DFT results

Calculations on Rh3Pb2S2 (R-3m) (-1% biaxial strain in the (0001) plane) with DFT (LDA) yield a volume of 18.1 A^3/atom.

Calculations on AlIn4As3Sb2 (Cm, No. 8) with PET-OMat-S (machine-learned potential) yield a Voigt–Reuss–Hill shear modulus of 24.21 GPa and a Hill-averaged Young's modulus of 61.66 GPa.

Calculations on Zn2SSe (P-4m2, No. 115) with GW (G₀W₀@PBE) yield a calculated bandgap energy of 2.61 eV.

Calculations on Al6P5As (C222, No. 21) with DFT (LDA) yield a volume of 20.4 A^3/atom.

Calculations on Mn4Bi3As (P-6m2) with MACE-MPA-0 (machine-learned potential) yield a lowest zone-center optical phonon frequency (negative if imaginary) of 53.49 cm^-1.

Calculations on Sn2Cs2Cl3Br3 (P4mm, No. 99) with DFT (r2SCAN) (remark: doubtful: it includes the strain energy of another functional's geometry) yield a relative energy vs. P-4m2 ordering of -1.196 meV per atom.

With DFT (r2SCAN), we obtain for MoW2C3Si3 (I4mm, No. 107) an E_form of 0.38 eV atom⁻¹.

Calculations on BaAg2O2 (I41/amd) (+1% biaxial strain in the (110) plane) with PW91 yield a calculated bandgap energy of 1.64 eV.

With DFT (PBEsol), we obtain for CdZn3Se4 (P-43m) a bulk modulus B_0 of 61 GPa.

With DFT (PBEsol), we obtain for Sn5Se2Te3 (R-3m, No. 166) (constrained to the Ge5Se2Te3 lattice) a calculated bandgap energy of 0.00 eV.

Calculations on In2Al5PAs6 (Cm) with DFT (PBE) yield a directional harmonic mean hole mass ⟨1/m_h*⟩⁻¹ of 0.196 m₀.

Calculations on rock-salt HfN (Fm-3m) with DFT (PBE) yield a N(E) within ~0.2 eV of E_F of 0.314 states/eV per atom, a mean carrier speed at the Fermi energy of 10.59 10⁵ m/s, a Voigt–Reuss–Hill shear modulus of 160.5 GPa, a Hill-averaged Young's modulus of 402.0 GPa, an elastic stiffness c11 of 583.4 GPa and an elastic stiffness c12 of 113.8 GPa. Experimentally, it has a shear modulus of 202 GPa (cubic), a Young's modulus of 411 GPa (rock salt), a C11 of 679 GPa (295 K, neutron scattering) and a C12 of 119 GPa (295 K, neutron scattering).

With DFT (PBEsol), we obtain for Be2CaAs2 (P-3m1, No. 164) (uniaxially strained by +2% along [0001], zero transverse strain) a ΔE vs. the undeformed cell of 2.967 meV per atom and a σ_uniaxial (tensile > 0) of 2.821 GPa.

With DFT (PBE), we obtain for In2S3 (R-3c) a calculated lowest direct bandgap of 0.457 eV. Measurements on In2S3 (β, I41/amd) find a smallest direct gap of 2.03 eV (300 K, optical).

With HSE06@PBE, we obtain for MoW3S8 (P-6m2, No. 187) a calculated bandgap energy of 1.30 eV. Experimentally, Mo0.25W0.75S2 (alloy, P63/mmc) has a band gap of 2.27 eV (1 layer, 300 K, scanning tunnelling spectroscopy).

With DFT (PBEsol), we obtain for AlIn2P2Sb (Imm2, No. 44) a longest center-to-vertex distance in the In coordination polyhedron of 2.755 angstrom.

With vdW-DF-cx, we obtain for CuInSe2 (P3m1) (+2% biaxial strain in the (0001) plane) a lowest zone-center optical phonon frequency (negative if imaginary) of 32.84 cm^-1.

Calculations on PtTiRb4Br12 (P-3m1, No. 164) (biaxially strained by -0.8% in the (0001) plane) with CHGNet 0.3.0+D3(BJ) (machine-learned potential) yield a volume of 30.3 A^3/atom.

Calculations on Te (Pm-3m) (+2.25% shear strain between [100] and [001]) with DFT (PBE) yield a N(E) within ~0.2 eV of E_F of 0.586 states/eV per atom, a mean carrier speed at the Fermi energy of 15.44 10⁵ m/s, a ΔE vs. the undeformed cell of 0.184 meV per atom and a stress in shear of 0.103 GPa.

With DFT (PBE), we obtain for AlTlO2 (Fd-3m, No. 227) a volume of 16.6 A^3/atom. Experiment gives AlTlO2 (R-3m) a volume of 14.90 Å³/atom (diffraction).

With DFT (LDA), we obtain for Sn2PdAgAu4 (R3m, No. 160) a N(E) within ~0.2 eV of E_F of 0.306 states/eV per atom.

With HSEsol, we obtain for ZnCdS2 (P-4m2, No. 115) (under an applied pressure of 1.5 GPa) a calculated bandgap energy of 2.53 eV.

With DFT (LDA), we obtain for TaTiPb2O6 (P4/mmm, No. 123) a volume of 12.3 A^3/atom.

With PET-OMat-S (machine-learned potential), we obtain for IrTh (Cmcm, No. 63) a Voigt–Reuss–Hill shear modulus of 31.04 GPa, a Hill-averaged Young's modulus of 86.21 GPa, a VRH Poisson's ratio of 0.389, a polycrystalline longitudinal elastic wave velocity v_l of 3.390 km s⁻¹, a transverse sound velocity v_t of the polycrystalline aggregate of 1.446 km s⁻¹ and a Debye temperature derived from elastic moduli of 169.3 K. In experiments on it, the Debye temperature is 177 K (from the heat capacity).

With DFT (PBE), we obtain for InScN2 (P4/mmm, No. 123) (under an applied pressure of 6 GPa) a bulk modulus B_0 of 204 GPa.

With DFT (PBE), we obtain for InSc5N6 (Cmmm, No. 65) a longest center-to-vertex distance in the In coordination polyhedron of 2.358 angstrom.

Calculations on Al4P2BiSb (Pmm2, No. 25) (-2.4% [010] uniaxial strain) with MACE-MPA-0 (machine-learned potential) (remark: without LO-TO splitting) yield a highest-frequency Γ mode without LO–TO splitting of 375 cm^-1.

With DFT (PBEsol), we obtain for Ta2CN (P4/mmm) (remark: without LO-TO splitting) a highest-frequency Γ mode without LO–TO splitting of 582 cm^-1.

Calculations on NiReP (F-43m, No. 216) with MACE-MPA-0 (machine-learned potential) (remark: without LO-TO splitting) yield a highest-frequency Γ mode without LO–TO splitting of 213 cm^-1.

Calculations on CaCu5-type Co5La with PW91 yield a total magnetic moment per atom of 1.17 μB/atom. Experiment gives Co5La (P6/mmm) a saturation moment per atom of 1.18 μB (CaCu5 type, 4.2 K).

Calculations on InCrCN (P4/mmm) with DFT (PBE) yield a volume of 11.6 A^3/atom.

Calculations on Mg2CaAs2 (P-3m1, No. 164) with HSE06@PBE yield a calculated bandgap energy of 2.00 eV.